Simulation summary

| Crystal | Space group | Theory | Computed E_gap [eV] | lab value |
|---|---|---|---|---|
| tetragonal TlMgGaS4 | No. 82 | HSE | 2.6 | - |
| Ca5Sb3F | Pnma | DD-RSH-CAM with spin-orbit coupling | 1.6 | - |
| hexagonal KNaO2 | No. 194 | r²SCAN | 2.2 | - |
| rhombohedral YGa3Br6 | No. 146 | r2SCAN+rVV10 | 3.2 | - |
| hexagonal copper(II) sulphide | No. 186 | r²SCAN | 0.0 | - |
| hexagonal InAs4O6I | No. 191 | HSE | 3.6 | - |
| theta-CuAl2 | I4/mcm | r²SCAN | 0.0 | band gap 0 eV (Al2Cu type, a metal, no gap) |
| cubic K2LiYF6 | No. 225 | HSE | 9.1 | - |
| OsGe2 | C2/m | r2SCAN+rVV10 | 0.0 | - |
| monoclinic In2AlTeI3 | No. 4 | HSE | 1.8 | - |
| monoclinic bismuth cobaltate | No. 11 | r2SCAN+U | 2.2 | BiCoO3 (tetragonal perovskite, P4mm): band gap 1.7 eV (powder, soft X-ray emission and absorption) |
| cubic strontium aluminum niobate | No. 225 | r²SCAN | 3.5 | - |
| NaAs4O6I | P6/mmm | optB86b-vdW | 2.5 | - |
| monoclinic BiCdO2Cl | No. 11 | HSE | 4.2 | - |
| triclinic CdAlBr3Cl | No. 2 | HSE06+D3 | 3.6 | - |
| Be2PoTe | I-42d | HSE | 2.4 | - |